Computed values

InGa2NAs2 in P3m1
functional: DFT (PBEsol)
ΔH$_f$: -0.05 eV/atom

Sn2CO6 in C222, at 3 GPa
functional: DFT (PBE)
volume per atom: 16.0 Å3/atom

AlLiPI in P6$_3$mc
functional: DFT (r2SCAN)
remark: doubtful
density of states within about 0.2 eV of the Fermi energy: 0.065 states/eV per atom

Ge$_2$P$_2$Te, free-standing 2D crystal, -1.2% biaxial strain in its plane
functional: DFT (PBEsol)
vacuum work function: 4.95 eV

Al$_4$GaSb$_5$ in Imm2
functional: DFT (LDA)
average electron effective mass: 0.16 m_0

ReWS$_4$, free-standing 2D crystal
functional: DFT (PBEsol)
density of states within about 0.2 eV of the Fermi energy: 0.483 states/eV per atom

AlGaNAs in P3m1
functional: DFT (PBEsol)
ΔH$_f$: -0.36 eV/atom

In$_7$NaK in P3m1
functional: r2SCAN+SOC
density of states within about 0.2 eV of the Fermi energy: 0.428 states/eV per atom

O3-VNaS$_2$ in R$\bar{3}$m
functional: DFT (PBEsol)
remark: not the ground state
density of states within about 0.2 eV of the Fermi energy: 1.049 states/eV per atom
mean Fermi speed: 0.838 10⁵ m/s
spin polarisation of the electronic states near the Fermi level: 99.10 %
largest on-site spin moment: 1.827 μB

Hg$_6$S$_2$SeTe$_3$ in Cm, -2% biaxial strain in the (001) plane
functional: DFT (LDA)
volume per atom: 29.1 Å3/atom

NbFePb$_2$O$_6$ in Pmm2, no spin
functional: RPBE
theoretical bandgap energy: 0.00 eV
lab value: PbFe0.5Nb0.5O3 (perovskite, Cm): band gap = 2.67 eV (ceramic)

pyrite-type ruthenium(IV) sulfide in Pa$\bar{3}$, -1.5% uniaxial strain along [111]
functional: PET-OMAD-S (machine-learned potential)
strain energy E$_s$: 2.412 meV atom⁻¹
σ (uniaxial, tension positive): -3.600 GPa

Ti$_2$CS MAX phase, at 4 GPa
functional: DFT (PBE)
volume per atom: 12.2 Å3/atom
lab value: Ti2CS (P63/mmc) at ambient pressure: volume = 12.49 Å³/atom (diffraction)

body-centered cubic vanadium metal
functional: DFT (LDA)
bulk modulus K: 210 GPa
lab value: bulk modulus = 162 GPa

Ti$_4$LaCa$_2$LiO$_{12}$ in I4/mmm, at 16 GPa
functional: DFT (LDA)
average electron effective mass: 0.51 m_0

NbTaP$_2$ in Pmc2$_1$
functional: DFT (PBEsol)
density of states within about 0.4 eV of the Fermi energy: 0.235 states/eV per atom
energy per atom referenced to the Pmm2 atomic arrangement: 0.106 meV atom⁻¹

NbMoReWS8 in Pmm2, -2% biaxial strain in the (010) plane
functional: PBE+D3(BJ)
density of states within about 0.4 eV of the Fermi energy: 0.361 states/eV per atom
strain energy E$_s$: 10.57 meV atom⁻¹
direction-averaged in-plane stress σ$_{ip}$ (positive for tension): -4.846 GPa

Ge$_5$Si in Imm2, +0.75% biaxial strain in the (001) plane
functional: optB86b-vdW
strain energy E$_s$: 0.916 meV atom⁻¹
direction-averaged in-plane stress σ$_{ip}$ (positive for tension): 0.837 GPa

dibismuth tritelluride, free-standing 2D crystal, -1% biaxial strain in its plane
functional: DFT (PBEsol)
electron affinity (EA): 4.28 eV

ZnCu2P2 in I4/mmm
functional: DFT (PBEsol)
remark: without LO-TO splitting
ω$_{max}$(Γ): 498 cm^-1

WTiN$_2$ in P4/mmm, on the lattice of TiNbN2
functional: DFT (PBEsol)
density of states within about 0.2 eV of the Fermi energy: 0.535 states/eV per atom

PbBeAs$_2$ in R3m
functional: revTPSS
theoretical bandgap energy: 0.00 eV

In2GaAs2Sb in I4mm
functional: PET-MAD-S 1.6 (machine-learned potential)
volume per atom: 23.5 Å3/atom

rutile zinc(II) fluoride in P4$_2$/mnm, +2.25% shear strain between [001] and [100]
functional: DFT (r2SCAN)
strain energy E$_s$: 0.687 meV atom⁻¹
shear stress: 0.850 GPa